Q: What does DFT-LDA give for TaNbS4 (space group P-3m1) (+2% biaxial strain in the (0001) plane)?
A: The density of states within about 0.4 eV of the Fermi level is 0.721 states/eV per atom.

Task: estimate the GGA-PBEsol result for ScTaO4 (space group Cmmm, no. 65) (+1% axial strain in the [010] direction).
Answer: lowest optical phonon at the zone centre (negative if imaginary) 31.80 cm⁻¹, mean electronic relative permittivity 5.330 and long-wavelength refractive index (mean over directions) 2.309

Q: What does GGA-PBEsol give for Ni5AgP (space group P4/mmm, no. 123)?
A: The energy of formation is -0.15 eV/atom.

Task: estimate the GGA-PBEsol result for BiAlCl6 (space group R-3, no. 148).
Answer: volume 24.0 Å³/atom
In experiments on BiAlCl6 (P21/c), the volume is 29.79 Å³/atom (diffraction).

Q: What does r2SCAN+rVV10 give for rhombohedral MoS2 (+1.5% [1-100]/[0001] shear strain) (remark: doubtful)?
A: The mean electron mass is 0.63 m_e.
In experiments on MoS2 (P63/mmc), the electron mass is 0.85 m_e (approximate, electron-doped surface layer, density of order 1e13 cm-2, ARPES).

Task: estimate the GGA-PBEsol result for Rb2Li2ZrS4 (space group C2, no. 5).
Answer: energy relative to the C222 order with 100% unlike pairs 115.7 meV/atom

Task: estimate the GGA-PBEsol result for ZrTa2C3 (space group Immm).
Answer: volume 11.5 Å³/atom

Task: estimate the GGA-PBEsol result for TaVGe (space group Imma, no. 74) (-1.6% axial strain in the [100] direction).
Answer: volume 14.6 Å³/atom

Q: What does PET-MAD-S 1.6 (machine-learned potential) give for R-Nb2O5 (space group C2/m, no. 12) (under biaxial strain of +1.5% in the (100) plane)?
A: The volume is 14.3 Å³/atom.
Measurements on unstrained Nb2O5 (C2/m) find a volume of 14.64 Å³/atom (diffraction).

Q: What does r²SCAN give for Al4BN4As (space group R3m, no. 160) (under 1 GPa pressure)?
A: The density of states within about 0.2 eV of the Fermi level is 0.089 states/eV per atom.

Q: What does LAK give for W3S2Se2Te2 (space group P3m1, no. 156) (P3m1 ordered phase, 0% dissimilar pairs)?
A: The computed band gap is 0.00 eV.

Task: estimate the rev-vdW-DF2 result for β-InSe (under biaxial strain of +1% in the (0001) plane) (remark: without LO-TO splitting).
Answer: top optical phonon 215 cm-1
In experiments on unstrained InSe (P63/mmc), the highest zone-centre phonon is 227 cm⁻¹ (micro-Raman at room temperature).

Task: estimate the DFT-LDA result for W3TaSe8 (space group P-6m2, no. 187).
Answer: density of states within about 0.4 eV of the Fermi level 0.206 states/eV per atom

Task: estimate the OFR2 result for AgAu5Ga2Bi2 (space group P3m1, no. 156).
Answer: density of states within about 0.2 eV of the Fermi level 0.378 states/eV per atom

Q: What does HSE give for Rb4ZnCdGeSn (space group Cm, no. 8) (Cm ordered phase, 50% dissimilar pairs)?
A: The computed band gap is 0.81 eV.

Q: What does GGA-PBEsol give for LiYbPb (space group P-6m2, no. 187)?
A: The volume is 24.1 Å³/atom.
Experiment gives LiYbPb (P-6m2) a volume of 25.42 Å³/atom (293 K, diffraction).

Task: estimate the HSE result for KAlSTe (space group I212121, no. 24).
Answer: mean electron mass 0.29 m_e

Q: What does r²SCAN give for Cs2NpBr6 (space group Fm-3m, no. 225) (remark: not the ground state)?
A: The largest spin moment on one atom is 3.153 μB.

Q: What does HSE06+D3 give for C2Cl4N3P (space group Cmcm, no. 63) (under biaxial strain of +1.5% in the (010) plane)?
A: The volume is 21.0 Å³/atom.

Task: estimate the AM05 result for Ag5Cu3 (space group P2/m).
Answer: density of states within about 0.2 eV of the Fermi level 0.310 states/eV per atom

Task: estimate the HSE result for Pd6Au5In (space group P2/m, no. 10).
Answer: computed band gap 0.00 eV

Task: estimate the HSE06+BSE result for PbTiO3 (space group R3c).
Answer: reflectance at 589 nm 21.92 % and refractive index at 589 nm 2.760
When PbTiO3 (tetragonal, P4mm) is measured, the refractive index is 2.75 (at 589 nm).

Q: What does HSE give for Cu2HgGeS3Se (space group Cm, no. 8)?
A: The computed smallest direct gap is 1.068 eV and the hole mass (harmonic mean over directions) is 0.324 m_e.

Task: estimate the HSE result for α-BeO (+5.4% [11-20]/[1-100] shear strain).
Answer: computed smallest direct gap 9.482 eV, energy relative to the unstrained cell 10.44 meV/atom and shear stress 9.053 GPa
Experiment gives unstrained BeO (wurtzite, P63mc) a band gap of 10.6 eV.